crystal & space group & case & functional & mean atomic volume [Å3/atom] & lab value \\
\hline
Nb3CrSe6 & P6_322 & - & PET-OMat-S (machine-learned potential) & 20 & - \\
1T-TaS2 & P-3m1 & - & LDA & 18 & TaS2 (Fmm2): volume 35.06 Å³/atom (diffraction) \\
LiSbTe2 & P-3m1 & -2% axial strain in the [0001] direction & GGA-PBEsol & 27 & - \\
ordered PtSSe0.5Te0.5 & Cm & -3% axial strain in the [100] direction & optB88-vdW & 21 & - \\
monoclinic barium bismuthate & C2/m & - & GGA-PBEsol & 16 & volume 16.51 Å³/atom (diffraction) \\
ordered Sn0.0625Si0.25Ge0.6875 & Pm & - & GFN1-xTB (tight binding) & 24 & - \\
ordered In0.75Al0.25P & Pmm2 & - & PET-OMAD-S+D3(BJ) (machine-learned potential) & 23 & - \\
Pb3In2O5F2 & I4/mmm & - & SevenNet-l3i5 (machine-learned potential) & 16 & - \\
NbWMo2Se8 & P3m1 & - & GFN1-xTB (tight binding) & 19 & - \\
In & Im-3m & - & r²SCAN & 26 & In (I4/mmm): volume 26.02 Å³/atom (diffraction) \\
ordered Ga0.6Al0.4P0.4Sb0.6 & Imm2 & - & PBE+D3 & 26 & - \\
TiTa2Si6 & C222 & +1.6% uniaxial strain along [100] & GGA-PBEsol & 14 & - \\